First-principles data

Within r2SCAN+rVV10, Cs3CoO3F (space group P21/m) is found to have an atomic volume of 23 Å³ per atom.

NiTeCl (space group P42/mmc) was studied in r2SCAN (remark: the magnetic order is undecided), where its maximum local magnetic moment equals 0.24 μ_B, its net magnetization equals 0.00 T, its magnitude of the spin polarisation P at the Fermi energy equals 0.0 % and its energy change from FM to the most stable non-FM ordering equals -2 meV per magnetic atom.

CdMnOF2 (space group P-1, #2) was studied in r2SCAN+U, where its formation energy equals -2.2 eV atom⁻¹.

Within r2SCAN, CsCr5Te2S6 (space group C2/m) is found to have an atomic volume of 22 Å³ per atom.

Within r2SCAN, U3Co2Ge7 (space group Cmmm) is found to have a total magnetic moment per atom of 0.0 Bohr magnetons per atom.

Within r2SCAN+rVV10, RbScI3 (space group P6_3/mmc, #194) is found to have a total magnetic moment per atom of 0.0 Bohr magnetons per atom.

Within r2SCAN+rVV10, CsPbCl3 (space group Pnma, #62) is found to have a density of 4.56 g/cm³, a decomposition energy (negative if stable) of 7 meV atom⁻¹ and a cohesive energy (E_coh) of 3.39 eV atom⁻¹. Experimentally, it has a density of 4.24 g/cm³ (orthorhombic, 298 K).

CsScS2 (space group R-3m, #166) was studied in PBE, where its density equals 3.84 g/cm³, its decomposition energy (negative if stable) equals -103 meV atom⁻¹ and its cohesive energy (E_coh) equals 4.44 eV atom⁻¹.

Within r2SCAN, Rb2LiWBr6 (space group P-6m2, #187) is found to have a density of 4.47 g/cm³, a decomposition energy (negative if stable) of 52 meV atom⁻¹ and a cohesive energy (E_coh) of 3.26 eV atom⁻¹.

Within r2SCAN, CsFeVSe4 (space group I-4) is found to have a maximum local magnetic moment of 3.29 μ_B, a net magnetization of 0.00 T and an energy change from FM to the most stable non-FM ordering of -11 meV per magnetic atom.

Within PBE, ErV2B6 (space group P6/mmm) is found to have a shear modulus G of 223.9 GPa and a Young's modulus of 511 GPa.

Fr2NaLaCl6 (space group Fm-3m, #225) was studied in r2SCAN, where its r2SCAN electronic dielectric constant equals 2.69.

WICl3 (space group C2/m, #12) was studied in HSEsol, where its computed min. direct gap equals 1.09 eV, its density equals 4.84 g/cm³ and its decomposition energy (negative if stable) equals 55 meV atom⁻¹.

W2IrB6 (space group C2/m) (no spin) was studied in r2SCAN, where its density equals 12.23 g/cm³, its cohesive energy (E_coh) equals 6.97 eV atom⁻¹ and its total DOS at the Fermi energy equals 0.23 per eV per atom.

Within r2SCAN, NaCu3S2 (space group P2_1/m, #11) is found to have an atomic volume of 23 Å³ per atom.

Sc2FeIr3 (space group P6_3/mmc, #194) was studied in r2SCAN, where its computed E_gap equals 0.0 eV.

Within r2SCAN+rVV10, IrTeBr (space group P4_2/mmc, #131) is found to have a computed E_gap of 0.0 eV.

cubic Sr2CrSbO6 was studied in r2SCAN+rVV10, where its atomic volume equals 12 Å³ per atom.

CrMoO4 (space group Cmmm, #65) (transition: Curie) was studied in r2SCAN+U fit to orders, Monte Carlo, where its TC from Jij fitted to energies of spin configurations equals 209 K.

TlMn3O6 (space group C2/m, #12) was studied in r2SCAN+rVV10, where its maximum local magnetic moment equals 3.16 μ_B, its net magnetization equals 0.00 T and its energy change from FM to the most stable non-FM ordering equals -47 meV per magnetic atom.

Within HSE06, AgAlSiS4 (space group I-4, #82) is found to have a computed E_gap of 3.6 eV.

Cs3BiCl6 (space group P2_1/c, #14) was studied in DD-RSH-CAM with spin-orbit coupling, where its computed E_gap equals 5.6 eV.

Within r2SCAN, beta-Li3VO4 is found to have a computed E_gap of 4.5 eV. In the lab, it shows an optical gap of 3.87 eV (single crystal, UV-visible transmission edge).

AgCuIBr (space group P6_3mc, #186) was studied in r2SCAN+rVV10, where its density equals 6.08 g/cm³, its decomposition energy (negative if stable) equals 19 meV atom⁻¹ and its cohesive energy (E_coh) equals 2.85 eV atom⁻¹.